Compound & Symmetry & System & measured & Theory & Volume [Å³ per atom] \\
\hline
LiZnP & F-43m, No. 216 & - & volume = 16.08 Å³/atom (diffraction) & DFT-PBEsol & 15.3 \\
AlBAs2 & R3m & - & - & DFT-PBEsol & 18.2 \\
matlockite-type BaFCl & - & - & volume = 23.56 Å³/atom (diffraction) & DFT-r2SCAN & 23.3 \\
In$_2$BPSb$_2$ & I-4m2, No. 119 & - & - & DFT-PBEsol & 25.5 \\
SrRh$_2$P$_2$ & I4/mmm, No. 139 & - & - & PET-OMAD-S (machine-learned potential) & 17.9 \\
YNi$_2$B$_2$C & I4/mmm, No. 139 & biaxially strained by -3% in the (001) plane & - & MACE-MPA-0 (machine-learned potential) & 10.5 \\
D022 VAl$_3$ & - & - & - & DFT (LDA) & 13.9 \\
ordered AlAs$_{0.5}$P$_{0.5}$ & P-4m2, No. 115 & - & - & GFN1-xTB (tight binding) & 21.4 \\
Pt$_2$In$_3$ & P-3m1, No. 164 & - & - & SevenNet-0 (machine-learned potential) & 20.9 \\
diamond-cubic Ge & Fd-3m, No. 227 & biaxially strained by -0.75% in the (001) plane & unstrained Ge (Fd-3m): volume = 22.64 Å³/atom (298 K, diffraction) & GFN1-xTB (tight binding) & 24.2 \\
Cu & Fm-3m & - & volume = 11.58 Å³/atom (diffraction) & EAM (force field) & 12.0 \\
BeO & P42/mnm & - & volume = 6.97 Å³/atom (diffraction) & Tersoff (force field) & 7.9 \\
CaAl2Si2-type BaCd$_2$As$_2$ & P-3m1, No. 164 & - & - & DFT (LDA) & 25.8 \\
rock-salt TiC & - & biaxially strained by +1.2% in the (001) plane & unstrained TiC (Fm-3m): volume = 10.13 Å³/atom (diffraction) & DFT-r2SCAN & 10.3 \\
Pd & Fm-3m & -1% biaxial strain in the (001) plane & unstrained Pd (Fm-3m): volume = 14.71 Å³/atom (diffraction) & DFT-PBE & 15.2 \\
rhombohedral perovskite KO$_3$Nb & - & - & KO3Nb (P4mm): volume = 12.98 Å³/atom (diffraction) & PET-OMAD-S (machine-learned potential) & 12.9 \\
Pb$_3$STe$_2$ & P-3m1, No. 164 & - & - & PET-OMAD-S (machine-learned potential) & 30.7 \\
hcp Mg & - & at 0.5 gigapascals & Mg (P63/mmc) at ambient pressure: volume = 23.24 Å³/atom (diffraction) & MEAM (force field) & 22.9 \\
cubic CdF$_2$ & - & at 3 gigapascals & CdF2 (Fm-3m) at ambient pressure: volume = 13.03 Å³/atom (diffraction) & WC & 12.8 \\
GaBPSb & P3m1, No. 156 & - & - & DFT-r2SCAN & 19.2 \\
ZnO & F-43m, No. 216 & - & ZnO (P63mc): volume = 11.80 Å³/atom (diffraction) & DFT-PBEsol & 11.8 \\
perovskite KMgF$_3$ & Pm-3m, No. 221 & - & volume = 12.67 Å³/atom (diffraction) & DFT-PBE & 13.6 \\
cubic LaH$_2$ & - & biaxially strained by +3% in the (001) plane & unstrained LaH2 (Fm-3m): volume = 15.00 Å³/atom (diffraction) & DFT-PBE & 15.5 \\
ordered Cd$_{0.75}$Hg$_{0.25}$S & Cm, No. 8 & - & - & Stillinger-Weber (force field) & 24.9 \\